{"compound": "CsNa2H3", "space_group": "Immm", "system": "point defect Li(Na), substituted fraction x = 1/18", "method": "DFT-HSE06", "substitution energy [eV]": -0.2}
{"compound": "Zn7Al", "space_group": "Fm-3m", "system": "neutral point defect v(Zn) (next to 12 Zn), 32-atom supercell, Al-rich conditions", "method": "DFT-PBEsol", "remark": "doubtful", "ΔEf [eV]": 0.5}
{"compound": "Mg2CdZnTe4", "space_group": "Cm", "method": "DFT (LDA)", "calculated band gap Eg [eV]": 1.3}
{"compound": "VPd3", "space_group": "P63/mmc", "method": "DFT-PBEsol", "cell volume per atom [A^3/atom]": 14, "expt.": "VPd3 (I4/mmm): volume 14.34 Å³/atom (diffraction)"}